Within PET-OMat-S (machine-learned potential), rhombohedral Ca2Rh3P [No. 166] is found to have an atomic volume of 17.1 Å3/atom.
Within DFT-HSE06, ScTa2In4 [I4/mmm] is found to have an atomic volume of 21.1 Å3/atom.
V [Im-3m] (+2% biaxial strain in the (111) plane) was studied in DFT (LDA), where its atomic volume equals 12.5 Å3/atom. In the lab, unstrained V (Im-3m) shows a volume of 13.73 Å³/atom (diffraction).
monoclinic C10H8N2 [No. 14] (at p = 1.5 GPa) was studied in rVV10, where its atomic volume equals 9.2 Å3/atom. In the lab, C10H8N2 (P21/c) at ambient pressure shows a volume of 10.67 Å³/atom (100 K, diffraction).
Sr2CuSeO6 [I4/m] was studied in MACE-MPA-0 (machine-learned potential), where its atomic volume equals 12.2 Å3/atom.
Within PET-OMat-S (machine-learned potential), trigonal Cd2Zn4SeTe5 [No. 156] is found to have an atomic volume of 30.7 Å3/atom.
Within DFT-r2SCAN, rhombohedral Ta5CN4 [No. 166] (at p = 4.5 GPa) is found to have an atomic volume of 10.6 Å3/atom.
Within AM05, hexagonal close-packed tantalum is found to have an atomic volume of 18.1 Å3/atom. Measurements on Ta (P-421m) find a volume of 18.41 Å³/atom (diffraction).
cubic CrIr7 [No. 225] (+1.5% biaxial strain parallel to (111)) was studied in DFT-HSE06, where its atomic volume equals 14.2 Å3/atom.
Within PET-MAD-S 1.6 (machine-learned potential), cubic ZnTiH6 [No. 225] is found to have an atomic volume of 11.2 Å3/atom.
tetragonal TiPd4Ge3 [No. 139] was studied in DFT-r2SCAN, where its atomic volume equals 15.4 Å3/atom.
Within DFT-r2SCAN, AuCu I (-4.5% biaxial strain parallel to (100)) is found to have an atomic volume of 14.4 Å3/atom. When unstrained AuCu (P4/mmm) is measured, the volume is 14.39 Å³/atom (diffraction).
cubic Rb2LiNiF6 [No. 225] was studied in DFT-PBEsol, where its atomic volume equals 13.2 Å3/atom.
tetragonal Ag7Cu [No. 123] was studied in EAM (force field), where its atomic volume equals 16.4 Å3/atom.
Within DFT-PBEsol, tetragonal MgZr2ScRu2 [No. 123] is found to have an atomic volume of 18.2 Å3/atom.
tetragonal MnCo2Ni9 [No. 123] (at p = 4 GPa) was studied in DFT-r2SCAN, where its atomic volume equals 10.6 Å3/atom.